First-principles data

[PBEsol] alpha-quartz GeO2 (P3221), +2% biaxial strain in the (0001) plane: mean atomic volume = 14.0 Å³ per atom [lab value: unstrained GeO2 (P3221): volume 13.53 Å³/atom (diffraction)]
[Stillinger-Weber (force field)] wurtzite cadmium telluride: mean atomic volume = 34.4 Å³ per atom [lab value: CdTe (F-43m): volume 34.01 Å³/atom (diffraction)]
[PBEsol] HfTi2NiSi4 (Pm), -0.75% equibiaxial strain in (100): mean atomic volume = 14.6 Å³ per atom
[PBE] Cd3ZnO4 (P-6m2): mean atomic volume = 15.2 Å³ per atom
[SevenNet-0 (machine-learned potential)] BaZrO2 (R3m): mean atomic volume = 21.0 Å³ per atom
[PBE] ordered Cd0.5Zn0.5WO4 (P2): mean atomic volume = 12.3 Å³ per atom
[Stillinger-Weber (force field)] ordered Hg0.375Zn0.625S (Pm), uniaxial strain ε = +3% along [010]: mean atomic volume = 21.9 Å³ per atom
[r2SCAN] Cd2SeTe (R3m): mean atomic volume = 32.0 Å³ per atom